Computed values

With WC, we obtain for willemite-II silicon nitride (at 16 GPa) a volume per atom of 9.2 A^3/atom. Measurements on Si3N4 (P63/m) at ambient pressure find a volume of 10.39 Å³/atom (200 K, diffraction).
Calculations on AlCu2GaO4 in C2/m, no. 12 with DFT-PBEsol yield a volume per atom of 10.6 A^3/atom.
With DFT-PBE, we obtain for HfN3NbV in Imm2, no. 44 a volume per atom of 10.5 A^3/atom.
Calculations on Ti3AlB in Pm-3m (-1.2% uniaxial strain along [110]) with DFT-PBE yield a volume per atom of 15.5 A^3/atom.
With non-SCC DFTB (tight binding), we obtain for alpha-quartz silica in P3221, no. 154 (biaxially strained by +2% in the (0001) plane) a volume per atom of 12.8 A^3/atom. Experiment gives unstrained SiO2 (P3121) a volume of 12.62 Å³/atom (diffraction).
Calculations on CuLi2MnNd in P4/nmm, no. 129 with DFT-PBE yield a volume per atom of 19.0 A^3/atom.
Calculations on spinel cadmium aluminate with DFT-PBE yield a volume per atom of 10.9 A^3/atom.
Calculations on Ba3IrMn2O9 in R-3m, no. 166 with PBE+U yield a volume per atom of 14.2 A^3/atom.